| compound | symmetry | system | method | remark | net moment [μB/atom] | expt. |
|---|---|---|---|---|---|---|
| HfFe₂Al | Fm3̄m | - | PBEsol+SOC | - | 0.22 | - |
| L10 NiFe | - | +2.25% shear strain between [001] and [100] | DFT-LDA | - | 1.51 | unstrained Fe0.5Ni0.5 (alloy, Fm-3m): saturation moment per atom 1.65 μB (magnetisation) |
| TiMnFePt | Pmmm | +2.4% uniaxial strain along [001], other dimensions held | MVS | doubtful | 1.22 | - |
| TiCu₃ | Pm3̄m | - | HISS | - | 0.65 | - |
| Mn2Cl2BrI | Cm | spins up-up-down | r2SCAN+rVV10 | - | 0.56 | - |
| Fe₂B | I4/mcm | at 1.5 GPa | MVS | - | 1.54 | Fe2B (I4/mcm) at ambient pressure: saturation moment per atom 1.27 μB (extrapolated to 0 K) |
| Fe3Sn | P63/mmc | +0.5% biaxial strain in the (10-10) plane | GGA-PBEsol | - | 1.64 | Fe3Sn (P63/mmc): net moment 1.7 μB/atom (at 2 K, by SQUID magnetometry, on a single crystal) |
| FeGaO₄ | I4₁md | +0.8% biaxial strain in the (001) plane | HSE12s | - | 0.00 | - |
| Ti₄NbCo₅ | P4/mmm | -1.6% biaxial strain in the (100) plane | GGA-PBEsol | doubtful | 0.14 | - |
| RbNa₂MnO₄ | I4̄ | on the lattice of RbNa2ReO4 | GGA-PBEsol | - | 0.25 | - |
| MgLa₂Co₂ | Cmmm | -1.2% uniaxial strain along [001] | BEEF-vdW | - | 0.28 | - |
| Fe₄Co₂PdNi | Amm2 | - | BLYP | - | 1.83 | - |
| PtCo2PdNi4 | Pmmm | - | OFR2 | - | 0.90 | - |
| NbCrPt14 | P-1 | - | HSE | - | 0.15 | - |
| Cs₂RbRuF₆ | I4/m | - | v2-sregTM | - | 0.10 | - |
| KReBr₆ | R3̄ | -3% biaxial strain in the (0001) plane | PBEsol+SOC | - | 0.23 | - |
| Sr₃Cr₂O₈ | R3̄m | +1.5% uniaxial strain along [0001] | HSE | - | 0.15 | unstrained Sr3Cr2O8 (monoclinic, orbitally ordered, C2/c): saturation moment per atom 0.1515 μB (single crystal, in a saturating field, 1.5 K, pulsed high-field magnetisation) |
| Ti₂Ir₂Co₂ZnGa | P4̄m2 | - | r2SCAN+rVV10 | - | 0.15 | - |
| Y₄FeRuCo₂ | Pm | - | MGGAC | - | 0.43 | - |
| LaTi₂FeO₆ | R3 | - | LDA+U | - | 0.33 | - |
| Sc₂MnNi₃ | Cmmm | -0.8% uniaxial strain along [001] | r²SCAN | - | 0.74 | - |
| CoPt2Ni5 | I4/mmm | +1.5% uniaxial strain along [001], other dimensions held | OFR2 | - | 0.71 | - |
| Mn₃CdO₄ | Pmmm | - | PBEsol+SOC | not the ground state | 1.87 | - |
| HfTiVTe₆ | P3m1 | +1.6% biaxial strain in the (0001) plane | TM | - | 0.14 | - |